Calculated properties

In the lab, MnPd (Pm-3m) shows a volume of 15.63 Å³/atom (diffraction). We ran r2SCAN on B2 MnPd in Pm-3m (remark: not the ground state) and found that its cell volume per atom is 15.1 Å3/atom.

When LaPd2P2 in I4/mmm (+3.6% biaxial strain in the (001) plane) is calculated with r2SCAN, the cell volume per atom is 18.3 Å3/atom.

Measurements on GeO2 (P42/mnm) find a volume of 9.21 Å³/atom (diffraction). When germanium dioxide (GeO$_{2}$) in No. 56 is calculated with PBE, the cell volume per atom is 16.7 Å3/atom.

We ran GFN1-xTB (tight binding) on In$_{2}$Al$_{3}$NP$_{4}$ in No. 160 (external pressure of 2 GPa) and found that its cell volume per atom is 21.2 Å3/atom.

When Na$_{8}$GaNbO$_{8}$ in No. 12 is calculated with SevenNet-l3i5 (machine-learned potential), the cell volume per atom is 15.6 Å3/atom.

We ran PBE on ordered Mg$_{0.2}$Cd$_{0.2}$Zn$_{0.6}$O in No. 160 and found that its cell volume per atom is 13.2 Å3/atom.

We ran LDA on YAlN$_{2}$ in No. 187 and found that its cell volume per atom is 13.5 Å3/atom.

When HfNb$_{2}$N$_{3}$ in No. 10 is calculated with WC, the cell volume per atom is 10.9 Å3/atom.

When ordered Ga$_{0.6}$Al$_{0.4}$Sb in No. 160 is calculated with PBEsol+D3, the cell volume per atom is 28.8 Å3/atom.

When chromium(II) bromide (CrBr$_{2}$) in No. 2 (-0.5% biaxial strain parallel to (001)) is calculated with PBE+D3(BJ), the cell volume per atom is 25.5 Å3/atom.

When AuCu3Sn4 in C2/m (-2.25% biaxial strain in the (001) plane) is calculated with PBE, the cell volume per atom is 20.4 Å3/atom.

Measurements on Mn3O4 (I41/amd) find a volume of 11.21 Å³/atom (diffraction). When cubic spinel manganese(II,III) oxide in No. 227 is calculated with PBEsol, the cell volume per atom is 10.5 Å3/atom.

When ordered TiPtGe$_{0.5}$Si$_{0.5}$ in No. 115 (+1.5% biaxial strain parallel to (001)) is calculated with LDA, the cell volume per atom is 16.8 Å3/atom.

We ran PBE on Nb$_{2}$CoInS$_{2}$ in No. 6 (-1.5% biaxial strain parallel to (001)) and found that its cell volume per atom is 16.4 Å3/atom.

When Ge$_{11}$Si in No. 8 is calculated with SevenNet-0 (machine-learned potential), the cell volume per atom is 23.4 Å3/atom.

We ran LDA on MnAsTe3 in C2/m and found that its cell volume per atom is 26.3 Å3/atom.